DFT results

## V3Ga2, slab model of the (100) surface, about 10 Å thick, with In for the outermost Ga
HSE results
calculated band-gap energy: 0.00 eV

## CaNiAgGe in P4/nmm, (100) surface, 3.9 Å film
r²SCAN results
surface formation energy: 0.99 J/m²

## La2PbO5 in Pbam
HISS results
me*: 0.38 mₑ

## Zr2Ir2NiCuAl2 in P-4m2, neutral Ni_{Al}, 32-atom cell, from the pure elements
MACE-MPA-0 (machine-learned potential) results
formation enthalpy: 1.44 eV

## Ba6Os2N6O in R-3, neutral Li_{i}, 30-atom cell
HSE results
cell spin magnetic moment: 1.003 Bohr magnetons
largest atomic spin magnetic moment: 0.409 Bohr magnetons

## Zr5Ru in C2/m
TM results
remark: doubtful: it includes the strain energy of another functional's geometry
formation energy per atom: -0.18 eV per atom

## (110)-oriented rock-salt InAs surface in Fm-3m, 12.0 Å film
r2SCAN+SOC results
E_vac − EF: 4.80 eV
measured: InAs (F-43m): work function 4.9 eV (single crystal, (110) face, cleaved facet)

## Zr4AuIn3 in P4/mmm, neutral Au_{In} (site 1 of 2), 32-atom cell
rev-vdW-DF2 results
density of states N(E) averaged over approximately EF ± 0.4 eV: 0.728 states/eV per atom

## MnFe2CoNi8 in P4/mmm, neutral V_{Fe}, 48-atom cell, from the pure elements
r2SCAN+rVV10 results
remark: doubtful: it includes the strain energy of another functional's geometry
formation enthalpy: 2.47 eV

## Ga6N2P3As in P3m1, neutral V_{N} (site 1 of 2), 36-atom cell
r2SCAN+D3(BJ)-ATM results
remark: doubtful
cell spin magnetic moment: 0.471 Bohr magnetons
largest atomic spin magnetic moment: 0.036 Bohr magnetons

## TlGaO2 in Ima2, neutral Ar_{i}, 32-atom cell, from the pure elements
LDA results
remark: doubtful: it includes the strain energy of another functional's geometry
formation enthalpy: 2.83 eV

## SnAsTe3, Pb substituting for As in a sheet, 1 in 7
HISS results
remark: doubtful: the cells may differ in a second way, such as a distortion that only some of them made, so their differences needn't come from the stated change
density of states N(E) averaged over approximately EF ± 0.4 eV: 0.279 states/eV per atom

## InAuCuBi in P3m1, neutral C interstitial, 36-atom cell, from the pure elements
HSE results
remark: doubtful: it includes the strain energy of another functional's geometry
formation enthalpy: 4.40 eV

## CaTi2O4-type MgCr2O4
LDA results
remark: not the ground state
largest atomic spin magnetic moment: 2.993 Bohr magnetons
measured: MgCr2O4 (I41/amd): ordered moment 1.63 μB (for Cr, neutron powder diffraction)

## CsRbPdSe2 in Imm2, (100) surface, 7.6 Å film
r²SCAN results
conduction band minimum below the vacuum level: 2.17 eV

## (010)-oriented double perovskite Sr2YSbO6 surface, 8.8 Å film
MACE-MPA-0 (machine-learned potential) results
surface formation energy: 1.16 J/m²

## Be8PO7 in Cm, far pair
GGA-PBEsol results
cell spin magnetic moment: 0.001 Bohr magnetons
largest atomic spin magnetic moment: 0.153 Bohr magnetons

## (11-20)-oriented CoCuO3 surface in R-3, 9.7 Å film
GGA-PBEsol results
remark: doubtful
density of states N(E) averaged over approximately EF ± 0.2 eV: 0.755 states/eV per atom
near-EF spin polarization: -15.62 %
largest atomic spin magnetic moment: 0.795 Bohr magnetons

## (11-20)-oriented Cr2HfVN4 surface in R3m, 6.0 Å film
GGA-PBEsol results
surface formation energy: 2.10 J/m²

## SrInAlTe4, (100) film, about 12 Å thick (on the ordered crystal's own axes)
HSE results
calculated smallest valence-to-conduction band gap at the same k-point: 2.048 eV

## HfTaW2Si2 in Fmm2, (110) surface, 8.7 Å film
HSE results
remark: doubtful: it includes the strain energy of another functional's geometry
surface formation energy: 2.50 J/m²

## LaYSbBi in R3m, Zr_{La}, 25% Zr
r²SCAN results
density of states N(E) averaged over approximately EF ± 0.4 eV: 0.264 states/eV per atom

## (11-20)-oriented TiSiC2 surface in P3m1, 9.7 Å film
HSE results
ionization potential (IP): 4.59 eV

## V8Au in I4/mmm
PET-OMat-S (machine-learned potential) results
atomic volume: 13.9 Å3/atom

## (100)-oriented Ag4Al3 surface in Immm, 7.6 Å film
r²SCAN results
density of states N(E) averaged over approximately EF ± 0.2 eV: 0.290 states/eV per atom

## CdHg2Zn2Te5 in P1, Al_{Zn} (site 2 of 2), 1 in 6
GGA-PBEsol results
remark: doubtful: the k-mesh, or the interpolation on it, may be too coarse
substitution energy E_sub: 0.60 eV

## FeCo3Si4 in R3, Ge_{Si} (next to 6 Co, 1 Fe and 6 Si), 1 in 16
r²SCAN results
cell length a: 6.250 Å
cell parameter along the c axis: 7.628 Å
average distance from the impurity site to the 13 nearest atoms: 2.572 Å
ΔV/V (per-atom volumes): 1.116 %

## Na2CdSiS4 in I-42m
r2SCAN+D3(BJ) results
remark: doubtful: it includes the strain energy of another functional's geometry
formation energy per atom: -1.13 eV per atom

## HfS2 in R-3m, isolated sheet, 3 layers
r2SCAN+rVV10 results
ionization potential (IP): 6.68 eV

## Mg3Zn18S9P2Te10 in P1, middle pair
optPBE-vdW results
remark: doubtful: it includes the strain energy of another functional's geometry
defect pairing energy (negative when pairing is favourable): 0.073 eV

## Ta4Co3Ru5Al4 in P-43m
LDA results
total magnetic moment per atom: 0.10 Bohr magnetons per atom

## (100)-oriented ordered Hf0.8Ti0.2N surface in I4/m, 10.6 Å film
PET-OMAD-S (machine-learned potential) results
surface formation energy: 2.01 J/m²